First-principles data

With DFT-r2SCAN, we obtain for the (110) surface of Ir5Co4 in I4/mmm (11.0 Å film) (remark: not the ground state) a γ_surf of 2.74 J m-2.

With r²SCAN+SOC, we obtain for a (110)-oriented TiIrZnGa surface in F-43m (d_slab = 8.6 Å) (remark: doubtful: it includes the strain energy of another functional's geometry) a γ_surf of 1.64 J m-2.

With r²SCAN+SOC, we obtain for a Si_Ge center in Ta2Ge in Pnma (1 out of 8) (remark: doubtful: it includes the strain energy of another functional's geometry) an energy of substitution of -0.60 eV.

Calculations on the (100) surface of Cd2Hg2ZnSe5 in I-4m2 (4.2 Å film) with DFT-HSE06 yield an electron affinity χ of 3.73 eV.

With DFT-PBEsol, we obtain for a Cu_Pd center (site 3 of 5) in MnPd14Au in P4/mmm (1 out of 28) (remark: doubtful) a net spin magnetisation per cell of 9.817 Bohr magnetons.

Calculations on a (100)-oriented TiNiSi2 surface in P4/nmm (d_slab = 10.7 Å) with DFT-PBEsol yield a γ_surf of 2.31 J m-2.

Calculations on a Nb_Zr center in Zr2N2Te in P-3m1 (1 out of 12) with DFT-HSE06 yield a density of states N(E) averaged over approximately E_F ± 0.4 eV of 0.108 states/eV per atom.

With DFT-HSE06, we obtain for a neutral F vacancy (site 1 of 4) in BaBr2F8 in I-4 (44-atom cell) (remark: doubtful) a calculated largest eigenvalue gap in the neighborhood of the Fermi level of 2.762 eV.

Calculations on a V_Ga[0] center (site 2 of 2) in LiAgGa2Se4 in I-4 (32-atom supercell, referenced to the pure elements) with DFT-PBEsol yield an E_f of 3.96 eV.

With DFT-r2SCAN, we obtain for Fe4IrAl5 in P4/mmm (remark: doubtful: it relaxed to a cell whose proportions differ from the given one's by over 8%) a density of states N(E) averaged over approximately E_F ± 0.2 eV of 0.578 states/eV per atom, a spin polarization around the Fermi energy of -51.53 %, an elastic stiffness c11 of 153.4 GPa, an elastic stiffness c12 of 165.4 GPa, an elastic stiffness c13 of 84.27 GPa and an elastic stiffness c33 of 348.2 GPa.

With DFT-r2SCAN, we obtain for the (110) surface of HfTi2C2N in I4mm (8.8 Å film) a vacuum work function of 3.58 eV.

With DFT-PBEsol, we obtain for a Hf_Sc center (next to 10 Cu and 8 Ni) in Sc2Ni5Cu5 in Pmmm (1 out of 4) an energy of substitution of 0.32 eV.

With HSE03, we obtain for the (11-20) surface of MgZr3Rh4 in R-3m (9.1 Å film) a density of states N(E) averaged over approximately E_F ± 0.2 eV of 0.482 states/eV per atom.

With DFT-r2SCAN, we obtain for a Ga_Si center in Zr2TaSiC4 in P3m1 (1 out of 4) a lattice parameter along the a axis of 3.441 Å, a lattice parameter c of 11.28 Å, a ⟨d⟩ from the doped site to its 4 NNs of 2.176 Å and a per-atom volume change ΔV/V_0 of 1.025 %.

With DFT (LDA), we obtain for a (100)-oriented rutile-type SiO2 surface (d_slab = 6.3 Å) an electron affinity χ of 4.34 eV. Experimentally, SiO2 (amorphous) has an electron affinity of 0.9 eV (300 K, approximate).

Calculations on a (10-10)-oriented YCoGa surface in P-62m (d_slab = 6.0 Å) with SOGGA (remark: doubtful: it includes the strain energy of another functional's geometry) yield a γ_surf of 1.73 J m-2.

With DFT-r2SCAN, we obtain for a neutral Zr-on-Hf antisite (site 1 of 2) in Hf2Zr2TiN5 in I4mm (50-atom cell) a density of states N(E) averaged over approximately E_F ± 0.4 eV of 0.354 states/eV per atom.

With DFT-r2SCAN, we obtain for a (101)-oriented Zr2TiZn3 surface in P4/mmm (d_slab = 12.2 Å) a vacuum work function of 3.95 eV.

With DFT-r2SCAN, we obtain for K2AcBiSe4 in P2/m a calculated largest eigenvalue gap in the neighborhood of the Fermi level of 2.053 eV and a calculated E_LUMO − E_HOMO of 2.053 eV.

Calculations on IrCuAl2 in Cmme with DFT-r2SCAN yield a lattice parameter along the a axis of 5.070 Å, a b of 8.058 Å, a lattice parameter c of 5.204 Å, a calculated density of 9.676 g/cm3, an average nearest-neighbor distance of 2.543 Å and a minimum interatomic distance of 2.535 Å. In the lab, IrCuAl2 (Cmme) shows a = 5.065 Å (X-ray powder diffraction, on the paper's own axes).

Calculations on Ir substituting for Zn (site 1 of 3) in α-Zn3P2 in P42/nmc (1 in 24) with DFT-r2SCAN yield a lattice parameter along the a axis of 8.040 Å, a lattice parameter c of 11.17 Å, a ⟨d⟩ from the doped site to its 3 NNs of 2.348 Å and a per-atom volume change ΔV/V_0 of -1.230 %.

With DFT-r2SCAN, we obtain for MnPd3PtZn3 in Pmmm a formation energy per atom of -0.61 eV atom⁻¹.

Calculations on an O_i[0] center in Pt2Au13 in P-1 (supercell of 30 atoms) with DFT-r2SCAN yield a density of states N(E) averaged over approximately E_F ± 0.4 eV of 0.323 states/eV per atom.

With DFT-r2SCAN, we obtain for an Al_Si center (next to 1 Ge, 4 Mo, 4 Si and 1 W) in W2MoGe3Si3 in Fmm2 (1 out of 12) a density of states N(E) averaged over approximately E_F ± 0.4 eV of 0.197 states/eV per atom.